crystal, space group, case, functional, remark, result, experimental value
Zn2SnS4, I-4, Ag replacing Zn (Ag_Zn), "the study of a defect (r²SCAN, against HSE06's band edges, with one trapped carrier's self-interaction removed)", -, "E_form (mid-gap Fermi level, growth conditions favoring the defect) 0.43 eV", -
Mg6FeRh3B20, Pm, -, r²SCAN, -, net magnetization 0.1 Bohr magnetons per atom, -
ErBiS3, Pnma, -, r²SCAN+rVV10, 4f levels left out, computed VBM–CBM gap 1.9 eV, -
RePt3, R-3m, -, r²SCAN, -, net magnetization 0.0 Bohr magnetons per atom, -
Sr3Sc4Zn10, P-6m2, -, PBEsol, -, density ρ 4.74 g/cm3; E_compound − E_competing phases 9 meV atom⁻¹; density of states at the Fermi level 0.80 per eV per atom, -
CsHfZrTi4GaSi9Te2, Pmm2, -, r²SCAN+rVV10, -, formation enthalpy -0.7 eV per atom, -
TlInCl2, Fm-3m, "ion: Cl, by: vacancy, directions: 3", "a search for hops corrected in HSE06 (with a learned potential, which alone relaxed some or all structures)", here with no correction for the supercell's size, Em(V_Cl) for 3D percolation (HSE06) 0.03 eV, -
orthorhombic PdS2, Pbca, -, rev-vdW-DF2, -, atomic volume 19 Å3/atom, volume 18.99 Å³/atom (diffraction)